Simulation summary

| Compound | Symmetry | System | experiment | Method | Computed bandgap energy [eV] |
|---|---|---|---|---|---|
| zinc-blende gallium(III) nitride | - | (110) facet, 6.4 Å film | bulk GaN (cubic, F-43m): band gap 3.3 eV | PBE0@PBE | 3.50 |
| SnSiO4 | Cmmm | - | - | DFT (PBE) | 1.95 |
| BiSbTe3 | R3m | sheet, 3 layers | - | DFT (PBE) | 0.34 |
| CaZrAl2Pb2 | I4mm | (100) facet, 8.5 Å film | - | DFT (LDA) | 0.00 |
| ordered Cd0.5Mg0.5S0.5Te0.5 | P3m1 | (11-20) facet, 6.5 Å film | - | HSE06@PBE | 2.85 |
| GST-225 | Cm | (010) facet, 12.2 Å film | bulk Ge2Sb2Te5 (hexagonal): optical gap 0.5 eV (indirect, r = 2, approximate, Tauc plot) | DFT (PBEsol) | 0.52 |
| Bi2O2S | I4/mmm | (100) surface, 5.7 Å film | - | DFT (PBE) | 0.00 |
| rutile titania | - | (001) facet, 8.8 Å film | bulk TiO2 (rutile, P42/mnm): band gap 3.0 eV (bulk) | hybrid DFT (HSE06) | 4.06 |
| HfTa2C3 | I4/mmm | (110) surface, 6.7 Å film | - | DFT (PBE) | 0.00 |
| ordered In0.5Ga0.5Se | R3m | sheet, 1 layer | - | HSE06@PBE | 2.35 |
| cubic indium(III) nitride | - | (110) facet, 7.1 Å film | bulk InN (zincblende, F-43m): band gap 0.61 eV (direct) | hybrid DFT (HSE06) | 1.31 |
| table salt | - | (110) facet, 14.1 Å film | bulk NaCl (Fm-3m): band gap 8.97 eV | PBE+rVV10L | 4.21 |
| ReMoSbS2 | Pm | - | - | DFT (PBEsol) | 0.00 |
| CuAl6 | C2/m | - | - | PBE+D2 | 0.00 |
| CsKSnCl6 | F-43m | (110) facet, 3.7 Å film | - | PBE0@PBE | 5.12 |
| SrRu2As2 | I4/mmm | (100) facet, 6.3 Å film | bulk SrRu2As2 (I4/mmm): band gap 0 eV (a metal, no gap) | DFT (PBEsol) | 0.00 |